First-principles data

GFN1-xTB (tight binding) gives Ti4C3N [Pm-3m] (-0.8% biaxial strain in the (001) plane) a volume of 9.6 Å³ per atom.
LDA (VWN) predicts that c-BN (remark: doubtful: it includes the strain energy of another functional's geometry) has an energy relative to the P63/mmc structure of -63.75 meV/atom.
PBE+D3(BJ) predicts that HfZr2TaS8 [P2/m] (at the lattice parameters of HfZr2TaSe8) has a mean distance to the nearest neighbour of 2.544 Å and a mean distance from the S site to its 3 nearest neighbours of 2.556 Å.
DFT-PBE predicts that HfSn3S8 [R-3m] has a lattice constant a of 7.464 Å, a lattice constant c of 18.10 Å, a density of 4.512 g/cm³ and a mean distance to the nearest neighbour of 2.585 Å.
HSE06@PBE gives 3R-GaSe (under biaxial strain of +2.4% in the (0001) plane, other dimensions fixed) a theoretical band gap of 1.19 eV. In the lab, unstrained GaSe (R3m) shows a band gap of 2.1 eV (Photoluminescence).
DFT-PBE gives Cd2HgSeTe2 [P3m1] (remark: without LO-TO splitting) a highest zone-center phonon frequency of 156 cm⁻¹.
DFT-PBEsol predicts that SnPtTe4 [P2/m] (+1.2% [010] uniaxial strain) has a longest distance from Te to its first shell of neighbours of 2.992 Å and a mean transverse strain of -0.414 %.
PW91 predicts that CrO2 [Pbcn] (remark: doubtful: it includes the strain energy of another functional's geometry) has an energy relative to the rutile structure of 33.53 meV/atom.
DFT-PBEsol gives CdHgSe2 [R3m] (remark: without LO-TO splitting) a highest zone-center phonon frequency of 182 cm⁻¹.
PBE+U predicts that LuEuWC2 [Pnma] has a lattice constant a of 6.661 Å, a lattice constant b of 5.260 Å and a lattice constant c of 10.15 Å.
PET-OMat-S (machine-learned potential) gives MgZn2Te3 [P3m1] (under biaxial strain of +0.8% in the (11-20) plane) a volume of 31.5 Å³ per atom.
HSE06@PBE predicts that M'-type YTaO4 (initial structure: P2/c) has a theoretical smallest direct gap of 6.372 eV. When YTaO4 (C2/c) is measured, the optical gap is 5.0 eV (single crystal, absorption edge from Tauc plots of polarized transmittance).
DFT-PBEsol gives Cd2In3GaO8 [R-3m] a density of 6.839 g/cm³, a mean distance to the nearest neighbour of 2.101 Å, a lattice constant a of 6.457 Å, a lattice constant c of 15.47 Å and a mean distance from the Ga site to its 6 nearest neighbours of 2.043 Å.
DFT-r2SCAN gives Ta5TiC6 [C2/m] a volume of 11.0 Å³ per atom.
DFT-PBEsol gives Mg4GeSiO8 [F-43m] (at the lattice parameters of Mg4SnSiO8) a theoretical band gap of 3.32 eV.
DFT-PBEsol gives InAl2As3 [Imm2] a volume of 24.5 Å³ per atom.